Simulation summary

formula; space group; case; functional; result; measured
Pb2ZrSnO6; #123; -; SevenNet-l3i5 (machine-learned potential); "shear modulus (Hill average) 74.01 GPa; Young's modulus (Hill average) 190.6 GPa; elastic constant C11 246.9 GPa; elastic constant C12 119.3 GPa; elastic constant C13 86.92 GPa; elastic constant C33 266.1 GPa"; -
Ni2FeCo; #25; -; PET-OMat-S (machine-learned potential); "shear modulus (Hill average) 82.73 GPa; Young's modulus (Hill average) 174.5 GPa; Poisson's ratio (Hill average) 0.054; longitudinal speed of sound in a polycrystal 4.472 km/s; transverse speed of sound in a polycrystal 3.070 km/s; elastic Debye temperature 447.8 K"; -
HfSSe; #156; -; PBE+D3(BJ); "shear modulus (Hill average) 27.35 GPa; Young's modulus (Hill average) 66.24 GPa; elastic constant C11 132.3 GPa; elastic constant C12 25.56 GPa; elastic constant C13 8.65 GPa"; -
Tl3AlGa2S3Se3; #8; -; PET-MAD-S 1.6+D3(BJ) (machine-learned potential); "shear modulus (Hill average) 17.94 GPa; Young's modulus (Hill average) 45.26 GPa; Poisson's ratio (Hill average) 0.262"; -
cubic boron phosphide; -; -; MACE-MPA-0 (machine-learned potential); "shear modulus (Hill average) 94.78 GPa; Young's modulus (Hill average) 234.7 GPa; elastic constant C11 213.4 GPa; elastic constant C12 117.4 GPa; elastic constant C44 149.1 GPa; Poisson's ratio (Hill average) 0.238"; shear modulus = 157 GPa (polycrystal, derived from nanoindentation modulus and X-ray bulk modulus), Young's modulus = 362 GPa (polycrystal, nanoindentation), C11 = 315 GPa (293 K), C12 = 100 GPa (293 K), C44 = 160 GPa (zincblende, 298 K, Brillouin scattering), Poisson's ratio = 0.19
Bi2RuScO6; #146; -; MACE-MPA-0 (machine-learned potential); "shear modulus (Hill average) 40.69 GPa; Young's modulus (Hill average) 107.0 GPa; elastic constant C11 178.4 GPa; elastic constant C12 106.7 GPa; elastic constant C13 65.31 GPa; elastic constant C33 99.07 GPa"; -
ordered ZnSe0.25Te0.75; #25; -; PET-OMAD-S+D3(BJ) (machine-learned potential); "shear modulus (Hill average) 24.30 GPa; Young's modulus (Hill average) 63.88 GPa; Poisson's ratio (Hill average) 0.314; longitudinal speed of sound in a polycrystal 3.909 km/s; transverse speed of sound in a polycrystal 2.035 km/s; elastic Debye temperature 230.1 K"; -
OsPt2; Immm; -; PET-OMat-S (machine-learned potential); "shear modulus (Hill average) 120.2 GPa; Young's modulus (Hill average) 315.8 GPa; Poisson's ratio (Hill average) 0.314; longitudinal speed of sound in a polycrystal 4.566 km/s; transverse speed of sound in a polycrystal 2.377 km/s; elastic Debye temperature 320.3 K"; -
IrPtGeSi; #6; -; PET-OMAD-S (machine-learned potential); "shear modulus (Hill average) 74.52 GPa; Young's modulus (Hill average) 197.4 GPa"; -
InAlSb2; P3m1; -; PET-OMat-S+D3(BJ) (machine-learned potential); "shear modulus (Hill average) 20.34 GPa; Young's modulus (Hill average) 53.11 GPa; elastic constant C11 76.51 GPa; elastic constant C12 32.24 GPa; elastic constant C13 26.70 GPa; elastic constant C33 85.48 GPa"; -
ordered Ba0.5Sr0.5WO3; #123; -; PET-OMat-S (machine-learned potential); "shear modulus (Hill average) 58.01 GPa; Young's modulus (Hill average) 154.3 GPa; elastic constant C11 250.6 GPa; elastic constant C12 105.8 GPa; elastic constant C13 101.3 GPa; elastic constant C33 242.9 GPa"; -
B1 indium nitride; -; on the lattice of ScN; PBE; "shear modulus (Hill average) 142.9 GPa; Young's modulus (Hill average) 368.9 GPa; elastic constant C11 502.8 GPa; elastic constant C12 189.9 GPa; elastic constant C44 134.5 GPa"; -